Computed values

[hybrid DFT (HSE06)] ordered Sn0.5Si0.5O2 (space group P321, no. 150): volume = 19.4 Å³ per atom
[DFT (r2SCAN)] TaW2Cu (space group Fm-3m, no. 225): volume = 15.5 Å³ per atom
[DFT (PBEsol)] α-CTa2 (space group P-3m1, no. 164): volume = 13.6 Å³ per atom [observed: volume 13.77 Å³/atom (293 K, diffraction)]
[DFT (r2SCAN)] Ru5Ni2Ge4 (space group P3m1, no. 156): volume = 13.9 Å³ per atom
[DFT (PBEsol)] CsMnFeO6 (space group P-31m, no. 162) (remark: not the ground state; doubtful): volume = 14.9 Å³ per atom
[DFT (r2SCAN)] MgCdHg2Se4 (space group Fmm2): volume = 28.6 Å³ per atom
[HSE06+D3] InGa7Te2Se6 (space group P3m1, no. 156), +0.8% (0001) biaxial strain: volume = 27.5 Å³ per atom
[DFT (r2SCAN)] Ga3B3As4Bi2 (space group P3m1, no. 156): volume = 21.0 Å³ per atom